First-principles data

## C2N2O [No. 61]
HSE06+D3(BJ) results
calculated lowest direct bandgap: 6.770 eV
hole conductivity effective mass (directional harmonic mean): 2.289 m₀

## GeHf2 [No. 140]
WC results
calculated E_g: 0.00 eV
lab value: band gap 0 eV (metallic, no gap)

## NiRu2Si2Sn [No. 123]
rMS-RPBEl results
DOS within ~0.2 eV of E_F: 0.377 states/eV per atom

## CsVBr6 [F-43m]
LDA results
ΔH_f: -1.52 eV atom⁻¹

## GdBi2O4Cl [P4/mmm], -1% biaxial strain in the (001) plane
GGA-PBEsol results
maximum site-projected spin moment: 6.815 μB
strain energy: 2.549 meV atom⁻¹
mean biaxial stress (tension positive): -2.482 GPa

## Nb2TiWC4 [P3m1]
MACE-MPA-0 (machine-learned potential) results
ΔH_f: -0.10 eV atom⁻¹

## Ba2O2PbS2 [No. 11]
evGW0@r2SCAN results
calculated E_g: 2.51 eV

## MoN (molybdenum mononitride) [No. 62]
MS0 results
DOS within ~0.4 eV of E_F: 0.383 states/eV per atom

## Al4CuMo2Ni [No. 38]
GGA-PBEsol results
remark: without LO-TO splitting
ω_max(Γ): 407 cm⁻¹

## Mo2Se8TaV [No. 156], under uniaxial strain of -0.75% in the [11-20] direction
rev-vdW-DF2 results
net spin moment: 0.07 μB per atom

## Mg3ZnSe3Te [Pmm2], on the lattice of Cd3ZnSe3Te
GGA-PBEsol results
mean distance to the closest neighbouring atom: 2.602 Å
average distance from the Mg site to its 4 nearest neighbors: 2.649 Å

## AgCrTa2 [No. 123]
r²SCAN results
elastic stiffness constant C13: 164.2 GPa
elastic stiffness constant C33: 198.1 GPa
elastic stiffness constant C44: 55.82 GPa
Poisson's ratio ν_H in the Hill approximation: 0.392
polycrystalline P-wave velocity: 4.291 km s⁻¹
speed of sound (shear waves, polycrystal): 1.810 km s⁻¹

## Cu3Hf2Pt3 [No. 47]
r²SCAN results
DOS within ~0.2 eV of E_F: 0.645 states/eV per atom

## C6H3Cl3 [C2/c]
HSE06+D3 results
lattice parameter along the a axis: 9.570 Å
b lattice parameter: 11.29 Å
c: 7.228 Å
ρ_calc: 1.648 g cm⁻³
mean distance to the closest neighbouring atom: 1.315 Å
lattice angle β of the conventional cell: 110.6 deg

## As2KMg4P [No. 123], P = 3 GPa
HSE results
lattice parameter along the a axis: 4.301 Å
c: 9.827 Å
ρ_calc: 2.897 g cm⁻³
mean distance to the closest neighbouring atom: 2.708 Å
minimum first-shell distance around Mg: 2.564 Å
maximum first-shell Mg–neighbour separation r_max: 2.682 Å

## MgS6SeZn6 [No. 160]
HSE results
V/N: 20.8 Å3/atom